* Zr3Co [Pnma]: BEEF-vdW volume per atom 20.2 A^3/atom; vs measured: Zr3Co (Cmcm): volume = 19.83 Å³/atom (diffraction)
* In2(CN2)3 [P312]: r2SCANh volume per atom 14.0 A^3/atom
* AuVO4 [C2/c]: r2SCAN meta-GGA volume per atom 15.5 A^3/atom
* Re2GaAlSi2(101) slab [P4mm]: r2SCAN meta-GGA (remark: may be polar) surface energy 2.54 J m⁻²